- Heusler Co2MnGa: LAK net magnetization 1.33 μB per atom; vs experiment: saturation moment per atom 1.012 μB (L21 full Heusler (Cu2MnAl type), magnetometry)